{"compound": "B1 BaSe", "system": "uniaxial [111] strain of -3%", "method": "GGA-PBEsol", "remark": "without LO-TO splitting", "highest Γ-point phonon frequency [1/cm]": 111, "observed": "unstrained BaSe (Fm-3m): highest zone-centre phonon 100 cm⁻¹ (infrared reflection TO mode)"}
{"compound": "rock-salt ZnTe", "space_group": "Fm-3m", "method": "PET-OMat-S (machine-learned potential)", "total energy per atom referenced to the wurtzite (B4) structure [meV atom⁻¹]": 296.6}
{"compound": "fcc Ir", "space_group": "Fm-3m", "method": "GGA-PBEsol", "bulk resistivity at room temperature [uOhm cm]": 4.3, "observed": "resistivity 4.71 μΩ cm (ccp, 273 K)"}
{"compound": "calcite-type ScBO3", "space_group": "R-3c", "system": "at p = 3 GPa", "method": "PET-MAD-S 1.6 (machine-learned potential)", "mean atomic volume [Å^3/atom]": 9.8, "observed": "ScBO3 (R-3c) at ambient pressure: volume 9.93 Å³/atom (diffraction)"}
{"compound": "cubic BAs", "space_group": "F-43m", "method": "GFN1-xTB (tight binding)", "m_e* [m_0]": 0.35}
{"compound": "ordered Nb0.5Ta0.5Mo", "space_group": "Fm-3m", "method": "GGA-PBE", "electronic density of states near the Fermi level (within about 0.2 eV) [states/eV per atom]": 0.609, "⟨v_F⟩ [10⁵ m/s]": 7.776}
{"compound": "ScMgGe", "space_group": "P63/mmc", "method": "SevenNet-l3i5 (machine-learned potential)", "Hill shear modulus [GPa]": 18.07, "modulus of elasticity (Hill average) [GPa]": 49.98, "Hill-averaged Poisson ratio": 0.383, "longitudinal sound velocity v_l (polycrystalline) [km s⁻¹]": 4.879, "polycrystalline shear wave velocity [km s⁻¹]": 2.122, "Debye temperature derived from elastic moduli [K]": 264.8}
{"compound": "K", "space_group": "Im-3m", "system": "-1.6% biaxial strain parallel to (110)", "method": "GGA-PBEsol", "λ": 0.117, "300 K electron mean free path [nm]": 40.84, "observed": "unstrained K (Im-3m): electron–phonon coupling constant 0.11 (point-contact (transport-like) lambda, free-electron model, point-contact spectroscopy)"}